Simulation summary

| Formula | Space group | System | Functional | Remark | Result | expt. |
|---|---|---|---|---|---|---|
| RuRh | Pm-3m | - | DFT (LDA) | doubtful: it includes the strain energy of another functional's geometry | energy of formation 0.6 eV per atom | - |
| Hf2Zr3MoN6 | Cm | - | DFT-PBEsol | - | calculated band gap 0.0 eV | - |
| Mg3Sb | Pm-3m | - | DFT-PBEsol | - | bulk modulus 45 GPa | - |
| YAlN2 | P4/mmm | - | PW91 | - | calculated band gap 0.5 eV | - |
| In2GaAlSe6 | P-6m2 | - | DFT-PBEsol | - | density 5.471 g/cm³; mean distance to the nearest neighbour 2.565 Å; lattice constant a 4.171 Å; lattice constant c 16.12 Å; mean distance from the Se site to its first shell of neighbours 2.602 Å | - |
| GeZrO4 | Cmmm | -1% uniaxial strain along [010] | DFT-PBEsol | without LO-TO splitting | top optical phonon 795 cm⁻¹ | unstrained GeZrO4 (I41/a): highest zone-centre phonon 802 cm⁻¹ (powder, Raman spectroscopy) |
| TaSnTe4 | - | atomically thin sheet, biaxial strain ε∥ = +3% | DFT-PBE | - | lowest optical phonon at the zone centre (negative if imaginary) -52.81 cm⁻¹ | - |
| Ge3Si5 | Pm | -0.8% uniaxial strain along [100] | PET-OMat-S (machine-learned potential) | - | energy relative to the unstrained cell 0.581 meV/atom; uniaxial stress, positive in tension -1.084 GPa | - |
| ordered Sn0.5Si0.5C | P63mc | [1-100], [0001] shear strain component = +4.5% | PET-OMat-S (machine-learned potential) | - | energy relative to the unstrained cell 7.622 meV/atom; shear stress 4.098 GPa | - |
| ZrTiSn2Se8 | - | sheet, on the lattice of ZrTiSn2S8 | DFT-PBEsol | - | mean distance to the nearest neighbour 2.581 Å; height between the outermost atoms 3.340 Å; mean distance from the Se site to its 3 nearest neighbours 2.641 Å | - |
| CaGa2 | P63/mmc | (0001) in-plane biaxial strain of -1% | PET-OMat-S (machine-learned potential) | - | volume 21 Å³ per atom | - |
| Ga5AlN6 | P3m1 | (0001) in-plane biaxial strain of +1.6% | HSE06@PBE | - | calculated band gap 3.3 eV | - |
| Mg5HgSe2Te4 | P3m1 | - | PET-MAD-S 1.6 (machine-learned potential) | - | energy of formation -1.0 eV per atom | - |
| ordered WS0.5Se1.5 | P3m1 | +0.5% uniaxial deformation along [1-100] | PBE+D3(BJ) | - | lattice constant a 3.255 Å; lattice constant c 12.60 Å; density 9.169 g/cm³; mean distance to the nearest neighbour 2.493 Å; shortest distance from W to its first shell of neighbours 2.419 Å; longest distance from W to its first shell of neighbours 2.539 Å | - |
| LiCaAlF6 (LiCAF) | - | - | DFT-PBE | - | static permittivity 7 | - |
| ordered Ta0.5Nb0.5S2 | P-6m2 | (0001) in-plane biaxial strain of +0.8% | rVV10 | - | lattice constant a 3.394 Å; lattice constant c 12.04 Å; density 5.558 g/cm³; mean distance to the nearest neighbour 2.509 Å; shortest distance from Ta to its first shell of neighbours 2.508 Å; longest distance from Ta to its first shell of neighbours 2.508 Å | - |
| RuMo4 | I4/mmm | - | DFT-PBE | - | energy of formation 0.2 eV per atom | - |
| ZrSe2 | P-3m1 | - | DFT (LDA) | without LO-TO splitting | top optical phonon 254 cm⁻¹ | - |
| Ni3RhAl4 | Im-3m | - | PET-OMat-S (machine-learned potential) | - | volume 13 Å³ per atom | - |
| Mg4ZnO5 | C2/m | - | DFT-PBE | - | energy of formation -2.4 eV per atom | - |
| ZrSn3S8 | - | atomically thin sheet, ΔL/L0 = +1.5% along the in-plane direction orthogonal to a shortest lattice vector, other dimensions clamped | DFT-r2SCAN | - | calculated band gap 1.0 eV | - |
| ordered NiGe0.25Si0.75 | Pm | (001) in-plane biaxial strain of -0.8% | DFT-PBE | - | longest distance from Si to its first shell of neighbours 2.723 Å; strain normal to the (001) plane 0.860 % | - |
| Al2NP | R-3m | -0.75% uniaxial deformation along [1-100] | DFT-PBEsol | - | calculated band gap 0.0 eV | - |
| IrCo3Si4 | R3 | +2% uniaxial deformation along [0001] | rVV10 | - | calculated band gap 0.0 eV | - |